DFT results

At the HSE06 level, HfZrI4 in P2/m shows a calculated bandgap of 0.0 eV.
At the DD-r2SCANH with spin-orbit coupling level, K3UO2F5 in I4_1/a, no. 88 shows a calculated bandgap of 8.2 eV.
At the r2SCAN+rVV10 level, Na7Sb6S13 in C2/m, no. 12 shows a calculated bandgap of 0.0 eV.
At the HSE06 level, KAu3S2 in P-3m1, no. 164 shows a calculated bandgap of 2.0 eV.
At the r2SCAN level, Cr2F5 in C2/c shows a calculated bandgap of 0.8 eV.
At the r2SCAN level, Mn2Au2Al in I4/mmm, no. 139 shows a calculated bandgap of 0.0 eV.
According to HSE06, Na3N in Fm-3m has a calculated bandgap of 0.7 eV.
At the r2SCAN level, URuB in Pnma, no. 62 (no spin) shows a calculated bandgap of 0.0 eV.
At the an optimally tuned hybrid with spin-orbit coupling level, ilmenite-type sodium bismuthate shows a calculated bandgap of 3.2 eV. Measurements on NaBiO3 (R-3) find an optical gap of 2.6 eV (at an unstated temperature).
According to r2SCAN, V2CrBC2 in Cmcm, no. 63 has a calculated bandgap of 0.0 eV.
At the HSE06 level, Li5SiN3 in C222_1, no. 20 shows a calculated bandgap of 4.4 eV.
At the HSE06 level, sodium orthosilicate (Na4SiO4) in Cmcm, no. 63 shows a calculated bandgap of 4.8 eV.
At the HSE06 level, Cs2Li3GaO4 in Ibam, no. 72 shows a calculated bandgap of 5.5 eV.
According to r2SCAN+rVV10, BaPdF4 in Cmc21 has a calculated bandgap of 2.0 eV.
According to r2SCAN, Ba2(SeO3)(SeO4) in P-1, no. 2 has a calculated bandgap of 4.3 eV.
At the HSEsol level, kesterite Cu2ZnSiTe4 shows a calculated bandgap of 1.4 eV. When Cu2ZnSiTe4 (stannite, I-42m) is measured, the band gap is 1.47 eV (300 K, direct).